{"formula": "Zn3CdMg2Te6", "sg": "P3m1, trigonal", "xc": "PET-MAD-S 1.6 (machine-learned potential)", "elastic stiffness constant C44 [GPa]": 14.08}
{"formula": "PbSe2O5", "sg": "P21/c", "case": "-1.5% uniaxial strain along [010]", "xc": "DFT-PBE", "calculated bandgap [eV]": 3.17}
{"formula": "YKS2", "sg": "R-3m, rhombohedral", "case": "at a pressure of 3 GPa", "experiment": "YKS2 (R-3m): band gap 4.01 eV (doped, band edge in photoluminescence excitation)", "xc": "DFT-r2SCAN", "calculated bandgap [eV]": 2.67}
{"formula": "ordered HgS0.5Te0.5", "sg": "R3m, rhombohedral", "case": "uniaxial strain ∥ [11-20]: +1.5%, transverse dimensions constant", "xc": "optB88-vdW", "DOS near EF (about ±0.2 eV) [states/eV per atom]": 0.088, "energy relative to the unstrained structure [meV/atom]": 1.261, "uniaxial normal stress (compression negative) [GPa]": 0.841}
{"formula": "Gd2Sn2O7", "sg": "Fd-3m", "case": "-4.5% biaxial strain in the (001) plane", "xc": "DFT-PBE", "V/N [Å^3/atom]": 12.7}
{"formula": "Zn2SSe", "sg": "P3m1", "xc": "DFT (LDA)", "remark": "doubtful: it includes the strain energy of another functional's geometry", "ΔEf [eV/atom]": -0.76}
{"formula": "NiCoGeSi", "sg": "Pmm2, orthorhombic", "case": "(100) biaxial strain, ε = -3%", "xc": "DFT-PBEsol", "mean Fermi velocity ⟨vF⟩ [10⁵ m/s]": 3.074, "energy relative to the unstrained structure [meV/atom]": 11.74, "mean biaxial stress (tension positive) [GPa]": -5.305}
{"formula": "Heusler SnRh2Ni", "xc": "revPBE", "remark": "doubtful: it includes the strain energy of another functional's geometry", "ΔEf [eV/atom]": -0.18}